{"formula": "Zr3Sn3N8", "sg": "R-3m", "xc": "PBEsol", "static relative permittivity": 25.0}
{"formula": "Nd2Zn3Tl3", "sg": "Pmmm", "case": "ε_biax = -1.6% in the (010) plane", "xc": "PBE", "net spin moment [μB per atom]": 0.93}
{"formula": "EuNi2As2", "sg": "I4/mmm", "case": "ε_biax = +1.6% in the (001) plane", "xc": "PBE", "volume [Å3/atom]": 17.4}
{"formula": "zinc-blende AlP", "sg": "F-43m", "experimental value": "smallest direct gap 3.58 eV (zincblende, 300 K)", "xc": "GW (G₀W₀@PBE)", "calculated lowest direct bandgap [eV]": 4.207}
{"formula": "Au3Cd", "sg": "Pm-3m", "xc": "PET-OMAD-S (machine-learned potential)", "remark": "without LO-TO splitting", "highest Γ-point phonon frequency [cm-1]": 146}
{"formula": "B2 CsBr", "case": "ε_biax = -1.2% in the (110) plane", "experimental value": "unstrained CsBr (Pm-3m): band gap 7.3 eV", "xc": "GW (G₀W₀@PBE)", "calculated lowest direct bandgap [eV]": 6.938}
{"formula": "BiSb3Se2Te4", "sg": "Cm", "case": "under biaxial strain of +1.6% in the (001) plane, other dimensions fixed", "xc": "PBEsol", "elastic strain energy [meV per atom]": 3.338, "average in-plane normal stress (+ tensile, − compressive) [GPa]": 1.050}
{"formula": "Ni4GeSi", "sg": "Pmn21", "case": "+2% uniaxial deformation along [010]", "xc": "PET-MAD-S 1.6 (machine-learned potential)", "volume [Å3/atom]": 11.2}
{"formula": "Zr3SiO8", "sg": "P2/m", "xc": "LAK", "electron effective mass [m_e]": 0.76}
{"formula": "C2SiN4", "sg": "Cc", "case": "+1.5% shear strain between [010] and [001]", "xc": "PBE", "elastic strain energy [meV per atom]": 0.702, "shear stress τ [GPa]": 1.982}
{"formula": "monoclinic ZrO2", "case": "uniaxially strained by +2% along [001], zero transverse strain", "xc": "PBE", "remark": "doubtful", "orientationally averaged effective hole mass (harmonic average) [m_e]": 2.551}
{"formula": "Rb3NbS4", "sg": "I-42m", "xc": "HSE06@PBE", "calculated band-gap energy [eV]": 3.67}
{"formula": "Pd2Ge", "sg": "Pnma", "xc": "PET-OMat-S (machine-learned potential)", "remark": "doubtful: it relaxed to a cell whose proportions differ from the given one's by over 8%", "volume [Å3/atom]": 15.5}
{"formula": "L12 FeNi3", "experimental value": "C11 246 GPa (298 K)", "xc": "PBEsol", "density of states within about 0.2 eV of the Fermi energy [states/eV per atom]": 0.748, "mean Fermi velocity ⟨v_F⟩ [10⁵ m/s]": 3.184, "electron spin polarization in an energy window around E_F [%]": -59.90, "Voigt–Reuss–Hill shear modulus [GPa]": 108.1, "aggregate Young's modulus Y (VRH) [GPa]": 279.3, "single-crystal elastic constant C11 [GPa]": 312.6}
{"formula": "kalsilite (KAlSiO4)", "sg": "P63", "case": "ε_biax = +2% in the (0001) plane", "xc": "HSE06@PBE", "calculated band-gap energy [eV]": 6.15}
{"formula": "RuO2", "sg": "I41/amd", "experimental value": "RuO2 (P42/mnm): formation enthalpy -305.1 kJ/mol, or -1.054 eV/atom (298 K, Kubaschewski thermochemical tables)", "xc": "MACE-MPA-0 (machine-learned potential)", "E_form [eV atom⁻¹]": -0.99}
{"formula": "BaCdPF", "sg": "P4/nmm", "case": "ε_biax = +3% in the (001) plane", "xc": "HSE06@PBE", "calculated band-gap energy [eV]": 1.60}
{"formula": "hcp Cu", "case": "ε_biax = -2% in the (0001) plane", "xc": "PBEsol", "perpendicular strain ε_⊥ along the (0001) normal [%]": 1.293}
{"formula": "GaAlNP", "sg": "Pm", "xc": "PBE", "calculated band-gap energy [eV]": 0.00}
{"formula": "SnSi3C2Ge2", "sg": "Pm", "case": "under 5 GPa pressure", "xc": "rev-vdW-DF2", "density of states within about 0.2 eV of the Fermi energy [states/eV per atom]": 0.238}
{"formula": "TaRu", "sg": "P4/mmm", "case": "uniaxially strained by +3.6% along [100], zero transverse strain", "xc": "WC", "density of states within about 0.2 eV of the Fermi energy [states/eV per atom]": 1.047, "mean Fermi velocity ⟨v_F⟩ [10⁵ m/s]": 4.549, "elastic strain energy [meV per atom]": 22.68, "σ_uniaxial (tensile > 0) [GPa]": 12.32}
{"formula": "YNi2Si2", "sg": "I4/mmm", "case": "under 4 GPa pressure", "xc": "PBEsol", "relative change in volume ΔV/V_0 [%]": -2.519}
{"formula": "MoB2", "sg": "P63/mmc", "experimental value": "MoB2 (phase not stated): formation enthalpy -23 kcal/mol, or -0.332 eV/atom (298 K)", "xc": "PBE", "remark": "doubtful: it includes the strain energy of another functional's geometry", "E_form [eV atom⁻¹]": -0.37}
{"formula": "BaSrAsCl", "sg": "P4/mmm", "xc": "BLYP", "remark": "doubtful", "single-crystal elastic constant C44 [GPa]": 13.65, "VRH Poisson's ratio": 0.235, "polycrystalline longitudinal sound velocity [km/s]": 3.762, "v_t (polycrystal) [km/s]": 2.215, "θ_D from elastic constants [K]": 222.7}
{"formula": "ScGaZnO4", "sg": "R3m", "xc": "PBEsol", "calculated lowest direct bandgap [eV]": 2.350}
{"formula": "cubic perovskite PbTiO3", "case": "under 12 GPa pressure", "xc": "GLLB-SC", "electron effective mass [m_e]": 0.82}
{"formula": "GeSi2N4", "sg": "Pm", "case": "-1.5% uniaxial deformation along [010]", "xc": "HSE06@PBE", "calculated band-gap energy [eV]": 5.35}
{"formula": "TaNbN2", "sg": "Imm2", "case": "+1% uniaxial deformation along [001]", "xc": "MACE-MPA-0 (machine-learned potential)", "volume [Å3/atom]": 11.0}
{"formula": "PbSiGe2", "sg": "P3m1", "case": "-0.8% uniaxial strain along [1-100]", "xc": "PBEsol", "calculated band-gap energy [eV]": 0.00}
{"formula": "TlSbTe2", "sg": "R-3m", "xc": "PET-OMat-S (machine-learned potential)", "single-crystal elastic constant C44 [GPa]": 19.44, "VRH Poisson's ratio": 0.299, "polycrystalline longitudinal sound velocity [km/s]": 2.561, "v_t (polycrystal) [km/s]": 1.371, "θ_D from elastic constants [K]": 139.4}
{"formula": "B3 AgBr", "xc": "PW91", "remark": "doubtful: it includes the strain energy of another functional's geometry", "energy difference ΔE vs. the rock salt (B1) structure [meV per atom]": -33.40}
{"formula": "Mg2H2SiO5", "sg": "Imm2", "xc": "PBE0@PBE", "calculated band-gap energy [eV]": 6.94}